formula & space group & case & method & remark & result & experiment \\
\hline
Li2 Se1 Ta2 Te3 & P3m1 & - & WC & - & electron effective mass 0.41 mₑ & - \\
SrO2 & I4/mmm & +2% uniaxial strain along [100], other dimensions held & HSE06 & - & calculated bandgap energy 4.51 eV & - \\
CaPbSn2O6 & Pmm2 & - & LDA & - & calculated bandgap energy 1.06 eV & - \\
Cl6 In1 Tl1 & C2 & -3.6% equibiaxial strain in (001), other strain components zero & mBEEF & doubtful & directionally averaged hole effective mass (harmonic mean) 2.437 mₑ & - \\
rhombohedral LaCuO$_{3}$ & - & - & PBEsol & - & atomic volume 11.3 Å³/atom & volume = 11.54 Å³/atom (diffraction) \\
Ga1 Pd6 & R$\bar{3}$ & - & PBEsol & - & E$_{form}$ -0.21 eV/atom & - \\
Hg3Zn4S3Te4 & R3m & - & Stillinger-Weber (force field) & - & atomic volume 26.4 Å³/atom & - \\
Ru1 Ta2 & C2/m & uniaxial [100] strain of +2.4% & PET-OMat-S (machine-learned potential) & - & atomic volume 17.0 Å³/atom & - \\
Sn2Ge & Fm-3m & - & HSE06 & - & atomic volume 27.7 Å³/atom & - \\
Te3As4 & R-3m & -2.4% biaxial strain in the (0001) plane & LDA & - & density of electronic states g(E) within roughly 0.2 eV on either side of the Fermi level 0.136 states/eV per atom & - \\
As8 Ge1 Mg4 Sn3 & P1 & - & LC-ωPBE & - & calculated direct band gap 5.850 eV & - \\
Mg1 Se1 Te3 Zn3 & R3m & - & B1WC & - & calculated direct band gap 2.311 eV & - \\
Ag1 Ca1 Cl6 & R$\bar{3}$m & lattice parameters set to BaAgCl$_{6}$ values & PBEsol & - & calculated bandgap energy 0.00 eV & - \\
F5 Ga1 Mg1 & C2/c & -3.6% biaxial strain parallel to (100) & GLLB-SC & - & calculated direct band gap 9.945 eV & - \\
Ce1 In1 Pt4 & F$\bar{4}$3m & +2% biaxial strain parallel to (001) & r2SCAN & - & density of electronic states g(E) within roughly 0.2 eV on either side of the Fermi level 0.806 states/eV per atom; E$_{strained}$ − E$_{unstrained}$ 9.566 meV/atom; direction-averaged in-plane stress σ$_{ip}$ (positive for tension) 3.944 GPa & - \\
As1 Nb9 O25 & P4/n & - & r2SCAN+rVV10 & - & atomic volume 13.4 Å³/atom & - \\
Al2 Ga3 N4 P1 & R3m & ε = +2.4% along [0001], all other strain components zero & r2SCAN & - & calculated bandgap energy 0.00 eV & - \\
Ni3IrPt4 & I4/mmm & - & PBEsol & - & atomic volume 13.3 Å³/atom & - \\
H-type lanthanum disilicate & P$\bar{1}$ & uniaxial [010] strain of -0.75% & PBEsol & - & calculated bandgap energy 4.86 eV & - \\
F2 Rb1 Tl1 & Amm2 & - & r2SCAN & - & atomic volume 22.9 Å³/atom & - \\
Al2 C1 In1 & P6$_{3}$/mmc & - & PBEsol & - & atomic volume 14.7 Å³/atom & - \\
CrPt7 & I4/mmm & +3% uniaxial strain along [001] & PBEsol & - & magnetic moment per atom 0.31 Bohr magnetons per atom & - \\
ordered Sn$_{0.25}$Ge$_{0.75}$O$_{2}$ & C2/m & uniaxial [100] strain of +2% & r2SCAN & - & maximum first-shell bond length around germanium 1.968 Å; average transverse strain -0.649 % & - \\
Co1 Cu1 Ni2 Sn4 & P3m1 & - & r2SCAN & - & density of electronic states g(E) within roughly 0.2 eV on either side of the Fermi level 0.556 states/eV per atom & - \\